{"formula": "TaNb4N5", "sg": "P-6m2, #187", "case": "+0.5% biaxial strain in the (0001) plane", "xc": "PET-OMat-S (machine-learned potential)", "volume [Å³ per atom]": 11.2}
{"formula": "BiIn2SbTe6", "sg": "R3m, #160", "case": "-1% biaxial strain in the (001) plane", "xc": "SevenNet-0+D3(BJ) (machine-learned potential)", "volume [Å³ per atom]": 31.0}
{"formula": "Sr2AlSbO6", "sg": "Fm-3m", "case": "+0.75% uniaxial strain along [110]", "xc": "PBE+D4", "volume [Å³ per atom]": 12.2}
{"formula": "rock-salt SnTe", "xc": "AM05", "volume [Å³ per atom]": 31.3, "experiment": "volume 31.11 Å³/atom (diffraction)"}
{"formula": "PtNi2", "sg": "I4/mmm, #139", "xc": "DFT-PBE", "volume [Å³ per atom]": 12.6}
{"formula": "In2GaYN4", "sg": "P3m1, #156", "xc": "DFT-PBEsol", "volume [Å³ per atom]": 15.0}
{"formula": "MoVS3Te", "sg": "P3m1, #156", "xc": "PBE+D3(BJ)", "volume [Å³ per atom]": 18.3}
{"formula": "TiO2-II", "sg": "Pbcn, #60", "case": "-1% biaxial strain in the (100) plane", "xc": "DFT (LDA)", "volume [Å³ per atom]": 9.8, "experiment": "unstrained TiO2 (P42/mnm): volume 10.38 Å³/atom (diffraction)"}